Calculated properties

When CuGe3S8F48 [C2/m] is calculated with r²SCAN+rVV10 (remark: the magnetic order is undecided), the largest atomic moment is 0.52 μB, the magnetisation is 0.01 T and the lead of parallel spins over the best other order is 0.0 meV per magnetic atom. When perovskite TlCrO3 is calculated with r²SCAN+U, the largest atomic moment is 2.41 μB, the magnetisation is 0.00 T and the lead of parallel spins over the best other order is -21 meV per magnetic atom. Experiment gives it an ordered moment of 2.46 μB (for Cr, 1.5 K, neutron powder diffraction). We ran DFT-r2SCAN on tetragonal Fe3Co2 [I4/mmm] and found that its largest atomic moment is 3.07 μB, its magnetisation is 2.50 T, its size of the spin polarisation at Fermi level is 21 % and its lead of parallel spins over the best other order is 181 meV per magnetic atom. Experimentally, Co0.4Fe0.6 (alloy) has a saturation magnetisation of 2.43 T (film, electrodeposited with boron reducer, annealed at 200 C). We ran DFT-r2SCAN on rhombohedral Ba16Zr3Ti12WO48 [R3m] (remark: the magnetic order is undecided) and found that its largest atomic moment is 0.44 μB and its magnetisation is 0.02 T. When rhombohedral digadolinium carbide (Gd2C) [R-3m] is calculated with r²SCAN+rVV10, the largest atomic moment is 7.09 μB, the magnetisation is 2.61 T, the size of the spin polarisation at Fermi level is 2 % and the lead of parallel spins over the best other order is 42 meV per magnetic atom. Measurements on it find a saturation moment per atom of 5.2 μB (anti-CdCl2-type layered rhombohedral, single crystal, 2 K, vibrating sample magnetometry). We ran DFT-r2SCAN on UHf4C5 [R-3m] and found that its largest atomic moment is 1.09 μB, its magnetisation is 0.00 T, its size of the spin polarisation at Fermi level is 0.00 % and its lead of parallel spins over the best other order is -6 meV per magnetic atom. We ran HSE06+D3 on USnO [P4/nmm] (remark: the magnetic order is undecided) and found that its largest atomic moment is 2.12 μB, its magnetisation is 0.54 T and its lead of parallel spins over the best other order is 8 meV per magnetic atom. We ran DFT-HSE06 on GdTaO4 [P2/c] (remark: the magnetic order is undecided) and found that its largest atomic moment is 6.88 μB, its magnetisation is 0.00 T and its lead of parallel spins over the best other order is -1 meV per magnetic atom. In the lab, GdTaO4 (C2/c) shows a saturation moment per atom of 1.147 μB (powder, saturating magnetisation at 2 K and 9 T). When rhombohedral Mg8Al15OsO32 [R-3m] is calculated with DFT-r2SCAN (remark: the magnetic order is undecided), the largest atomic moment is 0.55 μB, the magnetisation is 0.02 T and the lead of parallel spins over the best other order is 0.0 meV per magnetic atom. When orthorhombic GdCu2 [Imma] is calculated with DFT-r2SCAN, the largest atomic moment is 7.12 μB, the magnetisation is 0.00 T, the size of the spin polarisation at Fermi level is 0.00 % and the lead of parallel spins over the best other order is -6 meV per magnetic atom. When L12 TiZn3 [Pm-3m] is calculated with DFT-r2SCAN, the largest atomic moment is 0.71 μB, the magnetisation is 0.00 T, the size of the spin polarisation at Fermi level is 0.00 % and the lead of parallel spins over the best other order is -27 meV per magnetic atom. When monoclinic Mn16Rh15AgSi16 [Cm] is calculated with DFT-PBEsol, the largest atomic moment is 3.16 μB, the magnetisation is 0.95 T, the size of the spin polarisation at Fermi level is 39 % and the lead of parallel spins over the best other order is 14 meV per magnetic atom. When tennantite (Cu12As4S13) is calculated with r²SCAN+rVV10 (remark: the magnetic order is undecided), the largest atomic moment is 0.13 μB, the magnetisation is 0.04 T, the size of the spin polarisation at Fermi level is 51 % and the lead of parallel spins over the best other order is 3.3 meV per magnetic atom. When tetragonal CaFe4Al8 [I4/mmm] is calculated with DFT-r2SCAN, the largest atomic moment is 2.13 μB, the magnetisation is 0.48 T, the size of the spin polarisation at Fermi level is 35 % and the lead of parallel spins over the best other order is 26 meV per magnetic atom. Measurements on it find an ordered moment of 0.714 μB (for Fe, 4 K, neutron powder diffraction). We ran DFT-r2SCAN on orthorhombic Mn5Ge2Si [Cmcm] and found that its largest atomic moment is 3.38 μB, its magnetisation is 1.59 T, its size of the spin polarisation at Fermi level is 20 % and its lead of parallel spins over the best other order is 22 meV per magnetic atom. When monoclinic Ti2V2O7 [C2/m] is calculated with r²SCAN+U, the largest atomic moment is 1.53 μB, the magnetisation is 0.00 T and the lead of parallel spins over the best other order is -3 meV per magnetic atom. When orthorhombic Cd11Zn4NbTe16 [Fmm2] is calculated with r²SCAN+rVV10 (remark: the magnetic order is undecided), the largest atomic moment is 1.83 μB, the magnetisation is 0.03 T and the lead of parallel spins over the best other order is 0.0 meV per magnetic atom. We ran DFT-PBEsol on orthorhombic LiBa4CaSi8B4O28 [Fmm2] (remark: the magnetic order is undecided) and found that its largest atomic moment is 0.15 μB, its magnetisation is 0.02 T and its size of the spin polarisation at Fermi level is 54 %. We ran r²SCAN0 on Sr24Hf5VO36 [P-1] (remark: the magnetic order is undecided) and found that its largest atomic moment is 0.79 μB and its magnetisation is 0.01 T. When tetragonal Co9Ge4B2 [I-42m] is calculated with DFT-r2SCAN, the largest atomic moment is 0.94 μB, the magnetisation is 0.50 T, the size of the spin polarisation at Fermi level is 14 % and the lead of parallel spins over the best other order is 20 meV per magnetic atom. When monoclinic PrY15Mo16O48 [Cm] is calculated with r²SCAN+U (remark: 4f moments left out), the largest atomic moment is 1.67 μB, the magnetisation is 0.00 T and the lead of parallel spins over the best other order is -60 meV per magnetic atom. We ran DFT-r2SCAN on orthorhombic Ni2Pt3 [Cmmm] and found that its largest atomic moment is 1.02 μB, its magnetisation is 0.48 T, its size of the spin polarisation at Fermi level is 60 % and its lead of parallel spins over the best other order is 10 meV per magnetic atom. When monoclinic Ca2TiRuO6 [P2_1/c] is calculated with DFT-r2SCAN, the largest atomic moment is 1.13 μB, the magnetisation is 0.21 T, the size of the spin polarisation at Fermi level is 100 % and the lead of parallel spins over the best other order is 19 meV per magnetic atom. We ran r²SCAN+U on rhombohedral Ni5O8 [R-3m] and found that its largest atomic moment is 1.67 μB, its magnetisation is 0.00 T and its lead of parallel spins over the best other order is -106 meV per magnetic atom.